formula  space group  case  method  remark  result  experiment
trigonal titanium tantalum niobium carbide TiTaNbC₃  #164  -  GGA-PBEsol  -  unit-cell edge length a 3.114 angstrom; c 15.21 angstrom  -
orthorhombic zirconium titanium oxide ZrTiO₄  #26  point defect Cl_O (next to 2 Zr), on 1 of 16 sublattice sites  GGA-PBE  doubtful: the moment doesn't fit the electron count, so bands are partly filled on this k-mesh  calculated widest DOS gap near the Fermi level E_F 2.910 eV; calculated HOMO-LUMO energy gap ΔE_HL 0.000 eV  undoped ZrTiO4 (alloy, Pbcn): band gap 3.65 eV (diffuse reflectance at room temperature)
orthorhombic titanium silicide TiSi  #65  point defect Ge_Si, 25% Ge doping  GGA-PBEsol  -  unit-cell edge length a 3.618 angstrom; b-axis lattice constant 4.229 angstrom; c 3.787 angstrom; average of the 12 shortest interatomic distances from the doping site 2.747 angstrom; ΔV/V (per-atom volumes) 2.555 %  -
orthorhombic intermetallic Fe₂PtPd  #47  -  LDA  -  DOS near E_F (about ±0.2 eV) 0.687 states/eV per atom; average band velocity magnitude at E_F 4.115 10⁵ m/s; degree of spin polarisation around E_F -41.84 %; maximum spin magnetic moment on a single atom 2.769 μB  -
tetragonal lithium copper oxide LiCuO  #139  -  GGA-PBEsol  -  ΔE_f -1.20 eV per atom  formation enthalpy -391.9 kJ/mol (powder, 298 K, oxide melt drop solution calorimetry)
hexagonal Na₆SbBi(11-20) surface  #187  t_film = 13.6 Å  r²SCAN  -  ionization potential (IP) 3.62 eV  -
monoclinic SbNbSe₄  #10  -  MACE-MPA-0 (machine-learned potential)  doubtful: it includes the strain energy of another functional's geometry  ΔE_f -0.45 eV per atom  -
ZrSn3Se8  P-3m1  -  LAK  doubtful: it includes the strain energy of another functional's geometry  ΔE_f -0.57 eV per atom  -
monoclinic Mo₂S₂SeTe  #8  -  PBE+D3(BJ)  -  mean atomic volume 19.3 Å³/atom  -
L10 NiFe(110) surface  #123  t_film = 8.7 Å  GGA-PBEsol  -  ⟨d_NN⟩ 2.439 angstrom; geometric slab thickness excluding atomic radii 6.961 angstrom; smallest interatomic separation 2.422 angstrom  -
rutile GeO2  P42/mnm  P substituting for O, 1 in 16  BLYP  doubtful: it includes the strain energy of another functional's geometry  ΔE_sub 6.22 eV  -
BaCaW2O8  I-4  neutral Ca-on-W antisite (site 2 of 2), 24-atom cell  GGA-PBEsol  -  mean radial displacement of the defect's first coordination shell (positive outward) 0.482 angstrom; maximum change in position of a host atom 1.007 angstrom  -
orthorhombic GeSnO₄(010) surface  #65  t_film = 6.6 Å  GGA-PBEsol  -  ⟨d_NN⟩ 1.924 angstrom; geometric slab thickness excluding atomic radii 6.034 angstrom; smallest interatomic separation 1.838 angstrom  -
orthorhombic LaPt₂GeSi(010) surface  #25  t_film = 6.5 Å  r²SCAN  -  DOS near E_F (about ±0.2 eV) 0.594 states/eV per atom  -
orthorhombic Sn₂GeSi₅  #35  point defect Sb_Si (site 3 of 3), on 1 of 20 sublattice sites  r²SCAN  doubtful: it includes the strain energy of another functional's geometry  ΔE_sub 0.72 eV  -
cooperite (PtS)  -  point defect S_Pt[0], -1% biaxial (001) strain, 32-atom supercell, Pt-rich conditions  GGA-PBEsol  -  formation energy E_f 2.26 eV  -
cubic calcium magnesium germanide CaMgGe(110) surface  #216  t_film = 9.6 Å  HSE06@PBE  -  ionization potential (IP) 3.80 eV  -
monoclinic Cu₄ZnHgSi₂Se₈  #5  -  HSEsol  doubtful: it includes the strain energy of another functional's geometry  mixing energy relative to Cu₂HgSiSe₄ and Cu₂ZnSiSe₄ in the I-4 structure 3.430 meV per atom  -
orthorhombic scandium aluminum indium nitride Sc₃AlInN₅  #44  -  LDA  doubtful: it includes the strain energy of another functional's geometry  ΔE_f -1.63 eV per atom  -
monoclinic intermetallic NiCuAl(010) surface  #8  t_film = 8.2 Å  GGA-PBE  -  ⟨d_NN⟩ 2.426 angstrom; geometric slab thickness excluding atomic radii 6.907 angstrom; smallest interatomic separation 2.384 angstrom  -
molybdomenite (PbSeO₃)  -  two-dimensional (2D) nanosheet, 3-layer  rVV10  -  conduction-band effective mass 0.46 m_e  -
rhombohedral strontium cadmium iridium oxide Sr₃CdIrO₆  #167  -  r²SCAN  -  calculated electronic band gap 0.00 eV  -
B1 ZrC  -  -  GGA-PBE  -  DOS near E_F (about ±0.4 eV) 0.163 states/eV per atom; directionally averaged bare plasma frequency 3.136 eV; direction-averaged ρλ 31.87 10⁻¹⁶ Ω m²  -
CuAu-type MgIn(110) surface  -  t_film = 14.0 Å  GGA-PBE  -  electron work function 3.91 eV  -